First-principles data

| Crystal | Space group | Case | expt. | Theory | Remark | Result |
|---|---|---|---|---|---|---|
| ScIn2GaN4 | C2/m | - | - | HSE06 | - | calculated electronic band gap 2.0 eV |
| GaAl5PAs5 | #146 | neutral As vacancy defect (site 1 of 3), 24-site supercell | - | r2SCAN | - | average nearest-neighbor outward relaxation at the defect site -0.247 Å; largest atomic shift in the host crystal 0.448 Å |
| chalcopyrite ZnGeAs2 | #122 | Fe replacing Ge, 1-in-8 replacement | - | vdW-DF2 | doubtful: it includes the strain energy of another functional's geometry | substitution energy E_sub 0.8 eV |
| HfTi2PtAu2Al3 | Amm2 | - | - | LAK | doubtful: it includes the strain energy of another functional's geometry | formation energy -0.7 eV atom⁻¹ |
| WO2 | Fm-3m | (110) surface, 13.8 Å film | - | HSE12s | doubtful: it includes the strain energy of another functional's geometry | surface energy σ 0.3 J/m2 |
| Al3B2N5 | #160 | neutral N vacancy defect (site 2 of 5), pure-element reservoirs, 40-atom supercell | - | WC | doubtful: it includes the strain energy of another functional's geometry | formation enthalpy 4.8 eV |
| LaYAg2 | Fm-3m | (110) surface, 10.4 Å film | - | HSE06 | - | calculated electronic band gap 0.0 eV |
| Nb6NiCu | #139 | neutral Ni vacancy defect, 32-site supercell | - | r2SCAN | - | average nearest-neighbor outward relaxation at the defect site -0.018 Å; largest atomic shift in the host crystal 0.036 Å |
| HfTeHI | R3m | neutral I vacancy, 28-atom cell | - | LDA | doubtful | net μ_spin per cell 0.000 Bohr magnetons; maximum site-projected spin moment 0.000 Bohr magnetons |
| Ta3Te2 | #139 | ultrathin sheet, number of layers: 2 | - | r2SCAN+D3(BJ) | - | cleaving energy 0.7 J/m2 |
| roterbärite (CuPdBiSe3) | - | - | volume = 22.66 Å³/atom (diffraction) | PBEsol | - | atomic volume 22 Å^3/atom |
| Ga2AlPAs2 | Imm2 | Pb substituting for Ga (next to 2 As and 2 P), under -1% of biaxial strain in the (010) plane ({100} on the underlying tetragonal axes), 10% Pb | - | mBJ | - | calculated largest gap near EF 1.267 eV; calculated E_LUMO − E_HOMO 0.000 eV |
| (010) Sc2Te3 surface | #71 | 11.5 Å thick | - | HSE06 | - | calculated minimum direct band gap 1.291 eV |
| (001) NbSi surface | #198 | 10.0 Å thick | - | HSE06 | - | calculated electronic band gap 0.0 eV |
| Zr3V2Ge3 | P63/mcm | neutral Zr interstitial, 32-atom cell, from the pure elements | - | rMS-RPBEl | doubtful: it includes the strain energy of another functional's geometry | formation enthalpy 3.7 eV |
| (100) HfSbTe surface | #71 | 9.6 Å thick | - | WC+SOC | - | vacuum work function 4.3 eV |
| Zn2Sn2As3Sb | C2 | Au substituting for Zn, 1 in 8 | - | N12 | doubtful: it includes the strain energy of another functional's geometry | substitution energy E_sub 0.8 eV |
| (100) tetragonal double perovskite Cs2AgAuCl6 surface | - | 3.6 Å thick | - | PBEsol | - | E_vac − E_CBM 4.9 eV |
| (10-10) Mn2Rh3Sb surface | #164 | 3.8 Å thick | - | HSE06 | - | density of electronic states g(E) within roughly 0.2 eV on either side of the Fermi level 0.452 states/eV per atom; DOS spin polarization near EF -6.07 %; maximum site-projected spin moment 4.369 Bohr magnetons |
| Y2RuFe3 | #194 | - | - | PBEsol | - | density of electronic states g(E) within roughly 0.4 eV on either side of the Fermi level 1.076 states/eV per atom; DOS spin polarization near EF -18.18 %; maximum site-projected spin moment 1.754 Bohr magnetons |
| mitrofanovite Pt3Te4 | R-3m | I substituting for Te (site 2 of 2), 1 in 16 | - | rVV10 | - | substitution energy E_sub 0.1 eV |
| Cu2HgSnTe4 | I-42m | Cd substituting for Cu, 1 in 8 | - | r2SCAN | - | substitution energy E_sub -0.2 eV |
| TiNbRh6In4 | I4/mmm | - | - | WC | - | density of electronic states g(E) within roughly 0.4 eV on either side of the Fermi level 0.737 states/eV per atom |
| Ba4SiCl4 | C2/m | (010) surface, 9.3 Å film | - | r2SCAN | - | ionization potential (IP) 2.3 eV |